orthorhombic Ta$_{2}$O$_{5}$ (010) (#59), 13.1 Å film / PBE / ionisation energy: 5.60 eV
rhombohedral Bi2SSeTe (R3m, rhombohedral), atomically thin sheet, 2-layer-thick film / PBE+D3 (remark: doubtful) / electron affinity: 5.28 eV
tetragonal TiCd (100) (#129), 8.6 Å film / r2SCAN / density of states within about 0.2 eV of the Fermi energy: 0.933 states/eV per atom
orthorhombic ZrPtSi$_{2}$ (#51) / r2SCAN (remark: doubtful: it includes the strain energy of another functional's geometry) / formation energy from the elements: -0.66 eV/atom
Cd4TeSe3 (P-43m) / PBE / atomic volume: 31.4 Å³ per atom
monoclinic Sn$_{4}$S$_{5}$TeSe$_{2}$ (#8) / r2SCAN / Sn$_{4}$S$_{5}$Se$_{3}$–Sn$_{4}$S$_{5}$Te$_{3}$ mixing energy (R3m endmembers as reference): 3.672 meV/atom
orthorhombic CSi$_{11}$ (#25) / r2SCAN / unit-cell parameter a: 3.709 Å / lattice parameter b: 11.24 Å / c-axis length: 5.245 Å / crystal density: 2.438 g/cc / average nearest-neighbor distance: 2.203 Å / average distance d$_{avg}$ from C to the 4 nearest atoms: 2.030 Å
9R-ZnS (11$\bar{2}$0) (#160), 3.8 Å film / RPBE+U / calculated min. direct gap: 3.395 eV [measured: bulk ZnS (F-43m): band gap 3.7 eV (295 K, optical transmission)]
beta-tin-type InSb (#119) / PW91 / density of states within about 0.2 eV of the Fermi energy: 0.433 states/eV per atom / average band velocity magnitude at E$_{F}$: 11.48 10⁵ m/s
rhombohedral BaCO$_{3}$ (11$\bar{2}$0) (#160), 10.8 Å film / LDA (remark: doubtful: it includes the strain energy of another functional's geometry) / surface energy per unit area: 0.58 J/m^2
scheelite-type HfGeO$_{4}$ / SevenNet-0 (machine-learned potential) / atomic volume: 10.5 Å³ per atom [measured: volume 10.34 Å³/atom (diffraction)]
trigonal ordered Mg$_{0.5}$Zn$_{0.5}$O (11$\bar{2}$0) (#156), 6.5 Å film / r2SCAN / electron affinity: 3.29 eV
Ta2Nb4HgSn (Pm) / SevenNet-l3i5 (machine-learned potential) / atomic volume: 18.9 Å³ per atom
tetragonal SrCaRu$_{2}$O$_{6}$ (#121) / PBE / density of states within about 0.4 eV of the Fermi energy: 0.535 states/eV per atom / spin polarization ratio near the Fermi energy: -25.04 % / maximum spin magnetic moment on a single atom: 0.900 μ_B
tetragonal TiAuCu$_{2}$ (#123) / BLYP / density of states within about 0.2 eV of the Fermi energy: 0.762 states/eV per atom / average band velocity magnitude at E$_{F}$: 2.659 10⁵ m/s / spin polarization ratio near the Fermi energy: 25.98 % / maximum spin magnetic moment on a single atom: 0.419 μ_B
wurtzite InN / PBE / formation energy from the elements: 0.08 eV/atom [measured: formation enthalpy -21 kJ/mol (wurtzite, 298 K)]
orthorhombic SrPbHfTiO$_{6}$ (#47) / PBEsol / atomic volume: 12.8 Å³ per atom
tetragonal In$_{2}$AsN (#115) / SevenNet-l3i5 (machine-learned potential) / maximum zone-centre vibrational frequency of the computational cell: 403.2 cm-1 / InAs–InN mixing energy (F$\bar{4}$3m endmembers as reference): 166.6 meV/atom
FeB-type LaSi (010) (#62), 7.9 Å film / r2SCAN / density of states within about 0.2 eV of the Fermi energy: 0.609 states/eV per atom
BaS2 (Cmmm), (100) surface, 6.5 Å film / PBEsol+D3 (remark: doubtful: it includes the strain energy of another functional's geometry) / surface energy per unit area: 1.04 J/m^2
NiAs2 (P-1), neutral Li interstitial, 30-atom cell, Ni-rich / PET-OMat-S (machine-learned potential) / E$_{f}$: -0.78 eV
PbSn (F-43m), neutral Pb vacancy, 32-atom cell / PBE / average outward displacement of the defect's nearest neighbors: -0.845 Å / maximum host-atom displacement: 0.845 Å
cubic ordered SnTe$_{0.25}$Se$_{0.75}$ (#221) / HSE03 (remark: doubtful: it includes the strain energy of another functional's geometry) / SnTe–SnSe mixing energy (Fm$\bar{3}$m endmembers as reference): 13.85 meV/atom
TiVMo2O8 (P-1) / PBEsol / average distance d$_{avg}$ from Mo to the 6 nearest atoms: 1.970 Å
BAlN$_{2}$, (11$\bar{2}$0)-oriented slab, about 9 Å thick (on the ordered crystal's own axes), with Sb for the outermost Al / PBEsol / ionisation energy: 4.95 eV
rock-salt ScSb (Fm-3m), (001) surface, 8.8 Å film / PET-OMat-S (machine-learned potential) / surface energy per unit area: 0.52 J/m^2
Bi2Te3 (R-3m), sheet, 3 layers / LDA / electron affinity: 4.80 eV [measured: Bi2Te3 (R-3m): electron affinity 5.2 eV]
WSSe (R3m), sheet, 1 layer / PBE+D3(BJ) / calculated min. direct gap: 1.813 eV [measured: WSSe (alloy, P63/mmc): optical gap 1.77 eV (1 layer, micro-photoluminescence peak)]
WS$_{2}$, isolated sheet / HSE06 / calculated band gap E$_{g}$: 2.31 eV
scheelite-type BaWO$_{4}$ / PBEsol / atomic volume: 16.4 Å³ per atom
pyrochlore La$_{2}$Ti$_{2}$O$_{7}$, Al incorporated on the Ti sublattice (Al$_{Ti}$), 1 in 8 / r2SCAN (remark: doubtful: the moment doesn't fit the electron count, so bands are partly filled on this k-mesh) / cell spin magnetic moment: 0.667 μ_B / maximum spin magnetic moment on a single atom: 0.053 μ_B
orthorhombic MgAg$_{2}$ (001) (#63), 11.9 Å film / EAM (force field) / surface energy per unit area: 0.73 J/m^2